When a sheet of CuAlTe2 (Pm) (1 layer) is calculated with r2SCAN+D3(BJ), the ionization energy is 4.72 eV.
When a (001)-oriented surface of cubic zirconium disulfide (Fd-3m) (7.7 Å thick layer) is calculated with r2SCAN+SOC, the ionization energy is 5.99 eV. As measured, ZrS2 (P-3m1) has an ionisation energy of 6.9 eV (single crystal, (001) face, photoemission threshold).
When the (010) surface of MgSbSe2I (C2/m) (6.1 Å film) is calculated with HISS+SOC, the ionization energy is 5.73 eV.
When a (001)-oriented surface of monoclinic GeSiO4 (P2_1/c) (4.7 Å thick layer) is calculated with HSE06@PBE, the ionization energy is 9.41 eV.
When a sheet of Sb2STe2 is calculated with HISS+SOC (remark: doubtful), the ionization energy is 5.95 eV.
When a (11-20)-oriented surface of rhombohedral KMg2Cd2As3 (R-3m) (4.4 Å thick layer) is calculated with HISS, the ionization energy is 4.84 eV.
When the (110) surface of Y2NiF8 (C2/m) (16.5 Å film) is calculated with SOGGA, the ionization energy is 5.43 eV.
When a (010)-oriented surface of monoclinic Pb2SeTe (C2/m) (17.8 Å thick layer) is calculated with HSE06, the ionization energy is 5.00 eV.
When a (100)-oriented surface of monoclinic Cs2PbBr4 (C2/m) (12.5 Å thick layer) is calculated with TASK, the ionization energy is 5.71 eV.
When the (11-20) surface of HgZn3S4 (P3m1) (9.6 Å film) is calculated with r2SCAN+rVV10, the ionization energy is 6.11 eV.
When a (11-20)-oriented surface of rhombohedral GdTlSe2 (R-3m) (4.1 Å thick layer) is calculated with r²SCAN, the ionization energy is 5.36 eV.
We ran PBEsol on a (001)-oriented surface of monoclinic thallium carbonate (C2/m) (12.8 Å thick layer) and found that its ionization energy is 5.57 eV.
When the (100) surface of MgAc2O4 (I4/mmm) (7.9 Å film) is calculated with r2SCAN+D4, the ionization energy is 4.17 eV.
When the (100) surface of Sr2CuGaO3S (P4/nmm) (9.6 Å film) is calculated with HSE12, the ionization energy is 3.78 eV.
When an isolated sheet of tetragonal calcium hydride iodide (P4/nmm) (2L) is calculated with TASK, the ionization energy is 6.90 eV.
We ran PBEsol on the (001) surface of CoPSe (Pbca) (11.1 Å film) and found that its ionization energy is 4.86 eV.
When the (010) surface of Sn5S6 (C2/m) (11.2 Å film) is calculated with PBEsol, the ionization energy is 4.87 eV.
We ran r²SCAN on a (100)-oriented surface of monoclinic HfTiS4 (P2_1) (5.8 Å thick layer) and found that its ionization energy is 5.68 eV.
We ran PBEsol on a (001)-oriented surface of orthorhombic BaCaSn (Pnma) (14.3 Å thick layer) and found that its ionization energy is 2.46 eV.
We ran LDA on the (010) surface of Ga2BP3 (Cm) (10.9 Å film) and found that its ionization energy is 5.36 eV.
When an isolated sheet of Bi5SbS3Te6 is calculated with r²SCAN (remark: doubtful), the ionization energy is 5.37 eV.
When the (110) surface of AgAsO3 (C2/m) (16.3 Å film) is calculated with TASK, the ionization energy is 5.98 eV.
We ran r²SCAN on a (11-20)-oriented surface of hexagonal scandium antimonide (P6_3/mmc) (8.2 Å thick layer) and found that its ionization energy is 4.49 eV.
When a (001) film of Ba4PbAt4 (about 11 Å thick (on the ordered crystal's own axes)) is calculated with HSE12, the ionization energy is 3.37 eV.
We ran HISS on a film with its surfaces parallel to the (100) planes of BaMgAsF (thickness ≈ 11 Å, indices referred to the ordered cell, Bi substituted for the outermost As) and found that its ionization energy is 3.54 eV.
We ran LAK on a (010)-oriented surface of orthorhombic SiSn (Pnnm) (H-passivated thin film, t = 12.7 Å) and found that its ionization energy is 4.66 eV.
When a (010)-oriented surface of monoclinic Si3Ge2Sn (Cm) (H-passivated thin film, t = 8.0 Å) is calculated with BLYP, the ionization energy is 4.39 eV.
We ran r²SCAN on a (100)-oriented surface of monoclinic CdHgZnS3 (P2_1) (6.0 Å thick layer) and found that its ionization energy is 6.07 eV.
We ran PBEsol on the (11-20) surface of Ga3Al2P4Sb (R3m) (7.9 Å film) and found that its ionization energy is 5.15 eV.
We ran HSE06 on a (100)-oriented surface of orthorhombic Pb5SSe2Te2 (Immm) (8.8 Å thick layer) and found that its ionization energy is 4.68 eV.
When a (100)-oriented surface of orthorhombic Ag2GeS2Se (Cmc2_1) (5.9 Å thick layer) is calculated with HSE12s, the ionization energy is 6.42 eV.
We ran r²SCAN on a (11-20)-oriented surface of trigonal BaCo2F6 (P-31m) (5.3 Å thick layer) and found that its ionization energy is 5.52 eV.